{"compound": "calcium perchlorate (Ca(ClO4)2)", "space_group": "P-3", "experiment": "Ca(ClO4)2 (Pbca): density 2.651 g/cm³ (298 K)", "method": "r2SCAN", "mass density [g/cm³]": 2.26, "formation energy with respect to competing phases [meV/atom]": 103, "cohesive energy of the solid [eV atom⁻¹]": 3.16}
{"compound": "Zn3O2(CO3)", "space_group": "Pbam", "method": "r2SCAN+rVV10", "E_form [eV atom⁻¹]": -1.58}
{"compound": "manganese diboride (MnB2)", "space_group": "R-3m", "experiment": "MnB2 (P6/mmm): volume 7.92 Å³/atom (diffraction)", "method": "r2SCAN", "mean atomic volume [Å³ per atom]": 8.0}
{"compound": "ScCoBi7", "space_group": "P3m1", "method": "r2SCAN+rVV10", "mass density [g/cm³]": 9.54, "formation energy with respect to competing phases [meV/atom]": 90, "cohesive energy of the solid [eV atom⁻¹]": 3.11, "density of states at the Fermi energy [per eV per atom]": 0.29}
{"compound": "CaFeZnAs2", "space_group": "P4/nmm", "system": "double counting: fixed, bands: r2scan, kelvin: 600", "method": "r2SCAN+DMFT at 600 K with a fixed double counting", "share of the density of states projected onto magnetic ions at the poorer gap edge in dynamical mean-field theory (0 if there is no gap or a wide band sets it) [%]": 0.00}
{"compound": "BaNi2Cl6", "space_group": "Pnma", "method": "r2SCAN+U", "magnetic moment per atom [μ_B/atom]": 0.00}
{"compound": "Cu7MnFe10O24", "space_group": "C2/m", "system": "(100) surface", "method": "r2SCAN", "remark": "may be polar", "γ_surf [J/m²]": 1.22}
{"compound": "CdGa6GeAs8", "space_group": "P-42m", "method": "r2SCAN", "E_form [eV atom⁻¹]": -0.36}